Calculated properties

Ga2PtV in P4/mmm by r²SCAN-L => cell volume per atom 14.5 Å^3/atom
zirconium monogermanide in Cmcm by DFT (LDA) => cell volume per atom 17.9 Å^3/atom
AlZnSbSe in R3m by DFT-PBEsol => cell volume per atom 25.9 Å^3/atom
CaGaN in P4/nmm by DFT-PBEsol => cell volume per atom 15.6 Å^3/atom [observed: volume = 16.05 Å³/atom (diffraction)]